Crystal & Space group & Case & experiment & Functional & Remark & Result \\
\hline
V₆SnGe & Pm3̄, #200 & (001) in-plane biaxial strain of +3% & - & GGA-PBE & - & mean density of states in a window of roughly ±0.2 eV centred on EF 1.326 states/eV per atom; strain energy 19.49 meV per atom; avg. in-plane stress (+ = tension) 7.681 GPa \\
AlGaMgO4 & R3m & - & - & vdW-DF-C09 & - & V/N 10.5 A^3/atom \\
hcp Mg & P6₃/mmc, #194 & - & volume 23.24 Å³/atom (diffraction) & r²SCAN & - & V/N 22.4 A^3/atom \\
Ga₅PAs₃Sb & R3m, #160 & - & - & GGA-PBEsol & - & Hill-averaged shear modulus GH 39.00 GPa; E_VRH 97.84 GPa; C11 122.8 GPa; C12 42.50 GPa; C13 32.64 GPa; C33 136.1 GPa \\
westerveldite (FeAs) & - & - & formation enthalpy -43.51 kJ/mol (westerveldite, 298.15 K) & vdW-DF-cx & doubtful: it includes the strain energy of another functional's geometry & formation energy per atom -0.16 eV per atom \\
AlInO₃ & R3c, #161 & - & - & DFT-LDA & - & bulk modulus 194 GPa \\
BiOI & Pnma, #62 & - & BiOI (P4/nmm): smallest direct gap 1.94 eV (298 K, optical absorption) & PBEsol+D3 & - & theoretical minimum direct band gap 2.112 eV \\
CdMg₃S₂Se₂ & Cmm2, #35 & - & - & GGA-PBEsol & - & V/N 24.8 A^3/atom \\
BiCl₃ & - & nanosheet & - & GGA-PBE & - & average electron effective mass 0.81 m_e \\
LaFeNi4 & P-6m2 & - & - & CHGNet 0.3.0 (machine-learned potential) & - & V/N 14.5 A^3/atom \\
Li₂TaNbS₆ & R3̄, #148 & - & - & SevenNet-l3i5 (machine-learned potential) & - & softest optical mode frequency at q = 0 (negative if unstable) -79.95 cm⁻¹ \\
LiMgAuSn & F4̄3m, #216 & - & - & GGA-PBE & - & bulk modulus 67 GPa \\
wurtzite SiGe & P6₃mc, #186 & under uniaxial strain of +1.2% in the [112̄0] direction & Si0.5Ge0.5 (diamond-type random alloy, Fd-3m): highest zone-centre phonon 490 cm⁻¹ (film, 300 K, Raman scattering) & GGA-PBEsol & without LO-TO splitting & top zone-centre optical mode 405 cm⁻¹ \\
ZrTiO₄ & Cmmm, #65 & - & ZrTiO4 (orthorhombic, Pbcn): density 5.15 g/cm³ (theoretical density from unit cell) & GGA-PBE & - & cell length a 6.708 Å; cell length b 6.779 Å; unit cell dimension c 3.133 Å; density ρ 4.734 g/cc; average nearest-neighbour interatomic distance 2.006 Å; minimum distance from O to its nearest neighbors 1.977 Å \\
ZrCoAs & P4/nmm, #129 & - & - & r²SCAN & - & mean density of states in a window of roughly ±0.4 eV centred on EF 0.698 states/eV per atom; energy per atom referenced to the F4̄3m atomic arrangement 711.2 meV per atom \\
TaMoN2 & P4/mmm & - & - & DFT-LDA & - & softest optical mode frequency at q = 0 (negative if unstable) -330.1 cm⁻¹ \\